Computed values

1. open-framework elemental silicon (Si24): HSE06 hybrid DFT calculated direct gap E<sub>g</sub>,dir 1.105 eV [expt.: smallest direct gap = 1.39 eV (powder, optical absorption edge)]
2. ZrTiRuN<sub>3</sub> (P312): PET-OMat-S (machine-learned potential) minimum optical phonon frequency ω<sub>min</sub> at the Γ point (imaginary modes negative) 84.61 1/cm
3. In2SbSe (P4/mmm), on the lattice of In2SbTe: PET-OMAD-S (machine-learned potential) (remark: without LO-TO splitting) ω<sub>max</sub>(Γ) 128 1/cm
4. CsInS2 (R-3m): DFT (PBEsol) second-order elastic constant C<sub>33</sub> 90.68 GPa, second-order elastic constant C<sub>44</sub> 23.12 GPa, VRH Poisson's ratio 0.296, longitudinal sound velocity v<sub>l</sub> (polycrystalline) 3.930 km/s, shear sound speed (polycrystalline) 2.114 km/s, Θ<sub>D</sub> (elastic) 236.3 K
5. ScInN2 (C2/m): DFT-LDA (remark: doubtful) hole conductivity effective mass (directional harmonic mean) 0.670 m0
6. CsRbInBr5 (Pmmm): PBEsol+D3(BJ) (remark: doubtful: the cell and its end members may not have kept one structure) excess enthalpy over a mechanical mixture of P4/mmm Cs<sub>2</sub>InBr<sub>5</sub> and P4/mmm Rb<sub>2</sub>InBr<sub>5</sub> 0.008 meV atom⁻¹
7. GaAl<sub>2</sub>As<sub>2</sub>Sb (Imm2): DFT (PBEsol) (remark: doubtful) mean high-frequency relative permittivity 11.98, κ<sub>l</sub>,avg (300 K) 27.76 W/(m·K), direction-averaged lattice contribution to the thermal conductivity at 300 K with every element isotopically pure 28.14 W/(m·K), directionally averaged long-wavelength refractive index 3.461
8. A-type lutetium(III) oxide: HSE06 hybrid DFT mean atomic volume 12.8 A^3/atom [expt.: Lu2O3 (I213): volume = 13.94 Å³/atom (diffraction)]
9. Mg<sub>2</sub>Al<sub>2</sub>S<sub>3</sub>Te<sub>2</sub> (P-3m1), biaxially strained by -0.8% in the (0001) plane: MACE-MPA-0+D3(BJ) (machine-learned potential) mean atomic volume 23.5 A^3/atom
10. Cd<sub>7</sub>HgS<sub>8</sub> (P3m1): DFT (PBEsol) second-order elastic constant C<sub>13</sub> 44.89 GPa, second-order elastic constant C<sub>33</sub> 94.47 GPa, second-order elastic constant C<sub>44</sub> 14.80 GPa, VRH Poisson's ratio 0.372, longitudinal sound velocity v<sub>l</sub> (polycrystalline) 4.014 km/s, shear sound speed (polycrystalline) 1.813 km/s
11. BaPbBO<sub>3</sub>Br (P3): HSE06+BSE binding energy E<sub>b</sub> of the lowest-energy direct exciton 1.073 eV, first bright exciton energy E<sub>X</sub> 4.314 eV, real part of the complex refractive index at 589 nm with excitonic effects 1.999
12. SrPt3Cu2 (P6/mmm): HSE06 hybrid DFT G<sub>VRH</sub> 67.08 GPa, E<sub>Hill</sub> 173.1 GPa, second-order elastic constant C<sub>11</sub> 238.9 GPa, second-order elastic constant C<sub>12</sub> 96.19 GPa, second-order elastic constant C<sub>13</sub> 79.28 GPa, second-order elastic constant C<sub>33</sub> 250.8 GPa
13. Ta<sub>5</sub>Fe (P4/mmm), biaxially strained by -2.4% in the (100) plane: r2SCAN meta-GGA c-axis lattice parameter 9.620 Å, mass per unit volume 16.08 g cm⁻³, average nearest-neighbor distance 2.758 Å, shortest Ta–X distance (X in the first shell) 2.702 Å, maximum first-shell Ta–neighbour separation r<sub>max</sub> 3.348 Å, ε<sub>zz</sub> (z normal to the (100) plane) 2.943 %
14. K2SeSO5 (P1): DFT-LDA (remark: doubtful) conduction-band effective mass 3.19 m0
15. HgBe<sub>3</sub>S<sub>2</sub>Se<sub>2</sub> (Pmm2), biaxially strained by +0.8% in the (001) plane: r2SCAN meta-GGA energy relative to the unstrained structure 0.847 meV atom⁻¹, mean in-plane stress σ<sub>∥</sub> (positive = tensile) 0.915 GPa
16. Ba<sub>5</sub>In (P4/mmm), biaxially strained by +1.2% in the (100) plane: HSE12 calculated energy gap 0.00 eV
17. Sc<sub>4</sub>PSe<sub>3</sub> (Pm-3m), (111) in-plane biaxial strain of +2%, no out-of-plane cell relaxation: HSE03 D(E) averaged from about 0.2 eV below to about 0.2 eV above E<sub>F</sub> 0.516 states/eV per atom, energy relative to the unstrained structure 10.12 meV atom⁻¹, mean in-plane stress σ<sub>∥</sub> (positive = tensile) 3.918 GPa
18. β-vanadia, biaxially strained by -1.2% in the (001) plane: HSE06+D3(BJ) calculated energy gap 3.12 eV [expt.: unstrained V2O5 (Pmmn): band gap = 2.24 eV (single crystal, semiconducting state)]
19. Ti<sub>3</sub>Fe<sub>2</sub>Zn (P4/mmm): DFT (PBEsol) minimum optical phonon frequency ω<sub>min</sub> at the Γ point (imaginary modes negative) 91.56 1/cm
20. TiNiGa (P-62m): r2SCAN meta-GGA mass per unit volume 7.154 g cm⁻³, average nearest-neighbor distance 2.482 Å, lattice parameter a 6.702 Å, c-axis lattice parameter 3.156 Å, average Ti-site bond length (11 nearest neighbors) 2.710 Å [expt.: a = 6.798, c = 3.167 Å (diffraction)]
21. Mg<sub>2</sub>BiSbO<sub>6</sub> (R-3): r2SCAN+D3(BJ) minimum optical phonon frequency ω<sub>min</sub> at the Γ point (imaginary modes negative) 102.5 1/cm, mean high-frequency relative permittivity 4.145, directionally averaged long-wavelength refractive index 2.036, birefringence Δn (n<sub>e</sub> − n<sub>o</sub>) 0.182
22. LiZnBiF<sub>6</sub> (P3): DFT (PBEsol) Θ<sub>D</sub> (elastic) 306.2 K
23. WH (P63/mmc), -4.5% biaxial strain in the (0001) plane: DFT-LDA (remark: without LO-TO splitting) ω<sub>max</sub>(Γ) 1165 1/cm
24. Cs<sub>2</sub>Li<sub>4</sub>Br<sub>5</sub>Cl (I-42m): HSE06 hybrid DFT highest phonon frequency at q = 0 for the cell used in the calculation 366.2 1/cm, excess enthalpy over a mechanical mixture of P-4m2 CsLi<sub>2</sub>Br<sub>3</sub> and P-4m2 CsLi<sub>2</sub>Cl<sub>3</sub> -3.880 meV atom⁻¹